DFT results

| Formula | Symmetry | expt. | Functional | Remark | Result |
|---|---|---|---|---|---|
| MnAsSe | P2_1/c, no. 14 | - | r2SCAN | - | quadrupole coupling size (As) 219 MHz; highest NQR line (As) 110 MHz; field gradient Vzz (Se) 24.7 ×10²¹ V/m²; field gradient's asymmetry (Se) 0.15 |
| half-Heusler ZrCoAs | - | - | r2SCAN shifted to the HSE06 gap | - | direct absorption at 589 nm 0.00 per μm; efficiency of an ideal solar cell 0.5 μm thick by direct absorption 6.4 % |
| Ba2HCl3 | Ibam, no. 72 | - | r2SCAN+rVV10 shifted to the HSE06 gap | - | onset of direct absorption at 1 per μm 5.46 eV; calculated onset above band gap 0.23 eV; onset of direct absorption at 10 per μm 5.74 eV; direct absorption at 589 nm 0.00 per μm; efficiency of an ideal solar cell 0.5 μm thick by direct absorption 0.0 % |
| RbPbMnBr5 | C2/c, no. 15 | - | r2SCAN+U+rVV10 | - | volume 36.7 Å³/atom |
| RbCr2SnO8 | C2/m, no. 12 | - | r2SCAN+U | - | volume 16.5 Å³/atom |
| MnAg2Zn4 | Cmmm, no. 65 | - | r2SCAN | - | mean Bader charge (Mn) 0.43 e; mean Bader charge (Ag) -0.11 e; mean Bader charge (Zn) -0.05 e |
| Sc5AgAu4 | P4/mmm, no. 123 | - | r2SCAN | - | states at Fermi level with spin-orbit coupling 0.64 per eV per atom |
| Sc4Pd2AuGa | R-3m, no. 166 | - | r2SCAN | - | electrons per atom (filled shells, Sc 3d) 1.8; band centre from the Fermi level (filled shells, Sc 3d) -2.26 eV; electrons per atom (filled shells, Pd 4d) 9.3; band centre from the Fermi level (filled shells, Pd 4d) -3.52 eV; electrons per atom (filled shells, Au 5d) 9.6; band centre from the Fermi level (filled shells, Au 5d) -5.54 eV |
| MoFe2Ni | P4/mmm | - | r2SCAN | - | volume 12.0 Å³/atom |
| Pd5SnSi | P4/mmm, no. 123 | - | r2SCAN | - | elastic constant (C11) 240 GPa; elastic constant (C12) 162 GPa; elastic constant (C13) 122 GPa; elastic constant (C33) 260 GPa; elastic constant (C44) 67.8 GPa; elastic constant (C66) 99.2 GPa |
| Fe2Ni8Pd | C2/m, no. 12 | - | r2SCAN | metallic, and in good metals electrons carry most of the heat | bulk over shear modulus 2.31; longitudinal sound speed 5.91 km/s; transverse sound speed 3.10 km/s; mean sound speed 3.46 km/s; Debye temperature 461 K; minimum lattice thermal conductivity 1.3 W/(m K) |
| K3Bi3ZrS8 | R-3m, no. 166 | - | r2SCAN shifted to the HSE06 gap with spin–orbit coupling | - | refractive index at 589 nm (across c) 3.58; refractive index at 589 nm (along c) 2.68 |
| Nd3S2Cl5 | P21/c | - | HSE06 | 4f levels left out | calculated least direct gap 4.19 eV |
| Sc5Co4Sn | P4/mmm, no. 123 | - | r2SCAN | - | formation energy -0.36 eV/atom |
| NaCdIn2(PO4)3 | C2/c | - | HSE06 | - | calculated least direct gap 5.13 eV; calculated band gap with spin-orbit coupling 5.11 eV |
| ZnMnTeSe | R3m, no. 160 | - | r2SCAN+rVV10 | - | largest spin moment within a sphere 4.28 μB |
| Pt3Si | Pnma, no. 62 | - | r2SCAN | - | volume 14.8 Å³/atom |
| HfVAt6 | P-31m | - | r2SCAN+rVV10 | - | hole mass (in the ab plane) 9.2 m_e; hole mass (along c) 10 m_e |
| CrV3Sb2(PO4)6 | P1, no. 1 | - | r2SCAN+U shifted to the HSE06 gap | - | refractive index at 589 nm (at 45° from b) 1.79; refractive index at 589 nm (at 14° from a) 1.81; refractive index at 589 nm (nearly perpendicular to the ab plane) 1.89 |
| Zr2V4Zn3N3 | C2/c, no. 15 | - | r2SCAN | - | nearest neighbours (V–N) 1.96 Å; nearest neighbours (Zr–N) 2.27 Å; nearest neighbours (Zn–Zn) 2.58 Å |
| Ba4MnPa3O12 | Im-3m, no. 229 | - | r2SCAN | - | volume 16.9 Å³/atom |
| Rb2AgPuBr6 | P2_1/c, no. 14 | - | r2SCAN+U | - | formation energy -1.72 eV/atom |
| SrZrO3 | Cmcm | - | r2SCAN | - | field gradient Vzz (Zr) -0.94 ×10²¹ V/m²; field gradient's asymmetry (Zr) 0.12; quadrupole coupling size (Zr) 4.00 MHz; highest NQR line (Zr) 1.20 MHz |
| Mg8PdCu2 | C2/m, no. 12 | - | r2SCAN | - | colour CIELAB (L*) 91; colour CIELAB (a*) 1; colour CIELAB (b*) 1; colour CIELAB (C*) 1 |
| RhPdGa2 | C2/m, no. 12 | - | r2SCAN | - | states at the Fermi level per eV per atom of its element (Rh 4d) 0.49; states at the Fermi level per eV per atom of its element (Pd 4d) 0.23; states at the Fermi level per eV per atom of its element (Ga 4s) 0.058; states at the Fermi level per eV per atom of its element (Ga 4p) 0.21 |
| La3ScS6 | P2_1/m, no. 11 | - | r2SCAN+rVV10 shifted to the HSE06 gap | - | refractive index at long wavelengths 2.55; electronic permittivity 6.50; refractive index at 589 nm 2.76; birefringence at long wavelengths 0.015; birefringence at 589 nm 0.021; onset of direct absorption at 1 per μm 2.47 eV |
| LiCa2Pt4Ge3 | P-4m2, no. 115 | - | r2SCAN | - | nearest neighbours (Pt–Ge) 2.43 Å; nearest neighbours (Li–Pt) 2.53 Å; nearest neighbours (Ca–Pt) 3.16 Å |
| K2InGaO4 | I-4 | - | r2SCAN shifted to the HSE06 gap | - | refractive index at long wavelengths 1.74; electronic permittivity 3.02; refractive index at 589 nm 1.77; birefringence at long wavelengths 0.037; birefringence at 589 nm 0.035; Abbe number 26 |
| Nb3MoSeS7 | R3m | - | r2SCAN+rVV10 | - | plasma frequency 1.55 eV; rms Fermi velocity 1.84 ×10⁵ m/s; resistivity times mean free path 48.7 ×10⁻¹⁶ Ω m²; lowest plasma frequency 0.48 eV; highest plasma frequency 1.87 eV; resistivity times mean free path along best axis 33.4 ×10⁻¹⁶ Ω m² |
| PbCdI4 | C2/m, no. 12 | - | r2SCAN+rVV10 | - | hole density of states mass 1.2 m_e; effective density of valence states at 300 K 3.3e+19 per cm³; distance to the next valence band 0.51 eV |
| ScMg3Ag | C2/m, no. 12 | - | r2SCAN | - | resistivity times mean free path along worst axis 20.7 ×10⁻¹⁶ Ω m² |
| SmYbSe3 | Cmcm, no. 63 | volume = 25.57 Å³/atom (diffraction) | r2SCAN+rVV10 | - | volume 25.7 Å³/atom |